- SrPdAuSi2 [I-4m2], +2.4% [110] uniaxial strain: MACE-MPA-0 (machine-learned potential) average volume per atom 19.6 A^3/atom
- NaKInGaF6 [F-43m], strained +4.5% in shear between [001] and [110]: PET-OMat-S+D3(BJ) (machine-learned potential) (remark: without LO-TO splitting) highest phonon wavenumber at q = 0 (without LO–TO splitting) 512 cm-1
- TaRuCo [P63/mmc], +1.5% [0001] uniaxial strain: HSE06 D(E) averaged from about 0.2 eV below to about 0.2 eV above EF 0.367 states/eV per atom, E_strained − E_unstrained 4.034 meV atom⁻¹, tension-positive uniaxial stress 6.123 GPa
- Mg4Sn3GeSb8 [P1]: PET-OMAD-S (machine-learned potential) polycrystalline shear modulus in the Voigt-Reuss-Hill approximation 15.17 GPa, VRH Young's modulus 40.29 GPa, VRH Poisson's ratio 0.328, aggregate compressional wave velocity VP 3.570 km s⁻¹, transverse sound velocity vt of the polycrystalline aggregate 1.806 km s⁻¹, Debye temperature from elastic wave velocities 187.0 K
- ZrNb2N3 [P-6m2]: r²SCAN lattice constant a 3.028 Å, lattice constant c 16.73 Å, calculated density 7.978 g/cm3, average nearest-neighbor distance ⟨dNN⟩ 2.219 Å
- MoAs2 [C2/m], +4.5% [001] uniaxial strain: WC D(E) averaged from about 0.2 eV below to about 0.2 eV above EF 0.315 states/eV per atom
- KAlSiO4 [I-4]: WC average volume per atom 15.5 A^3/atom [experiment: KAlSiO4 (P63): volume = 14.32 Å³/atom (diffraction)]
- MgZr3Pt2AuAl2 [Amm2]: PBEsol lowest q = 0 optical phonon frequency ν_opt (minus sign if imaginary) 88.71 cm-1